Compound, Space group, Case, Method, Remark, Result, experiment
GeCuPF, P4/mmm, -, PBE+D3(BJ), -, density of states within about 0.2 eV of the Fermi level 0.164 states/eV per atom; mean Fermi velocity 10.85 10⁵ m/s, -
LiCo2GaO4 (lithium cobalt gallium oxide), C2/m, -, r2SCAN, doubtful, density of states within about 0.2 eV of the Fermi level 0.041 states/eV per atom, -
zinc blende GaAs, -, +4.5% shear deformation between [110] and [001], PBEsol, -, lowest optical phonon at the zone centre (negative if imaginary) 261.2 cm⁻¹, -
cubic TiPbO3, -, "input space group Pmmm, No. 47", HSE03, -, calculated smallest direct gap 2.482 eV, -
HgMgAg2As2S6, P1, +1.5% uniaxial deformation along [100], r2SCAN, -, volume 22.4 Å³/atom, -
Y2Tl2S3O, Pm, in the K2Y2S3O lattice, PBEsol, -, mean electron effective mass 0.66 m_e, -
ordered In0.5Ga0.5N, P-4m2, -, SevenNet-0 (machine-learned potential), -, volume 13.8 Å³/atom, -
MgCd3ZnTe5 (magnesium cadmium zinc telluride), Cm, -, PBEsol, -, volume 32.8 Å³/atom, -
W2MoS6 (tungsten molybdenum sulfide), P3m1, -, PET-MAD-S 1.6+D3(BJ) (machine-learned potential), -, volume 17.8 Å³/atom, -
Pb2ZrTiO6 (lead zirconium titanium oxide), I4mm, -1.5% equibiaxial strain in (001), PBEsol, -, lowest optical phonon at the zone centre (negative if imaginary) 16.95 cm⁻¹; mean electronic relative permittivity 6.733; long-wavelength refractive index (mean over directions) 2.595; birefringence (extraordinary less ordinary index) -0.082, "PbZr0.5Ti0.5O3 (alloy, P4mm): refractive index = 2.54 (film, ellipsometry at 633 nm); PbZr0.5Ti0.5O3 (perovskite, P4mm): electronic permittivity = 5.64 (film, spectroscopic ellipsometry)"
LaAlGe (lanthanum aluminum germanide), I4_1md, -, PBEsol, doubtful, density of states within about 0.2 eV of the Fermi level 0.227 states/eV per atom, -
NiY2SiS6, P4/mmm, -, MACE-MPA-0 (machine-learned potential), without LO-TO splitting, highest zone-center phonon frequency 339 cm-1, -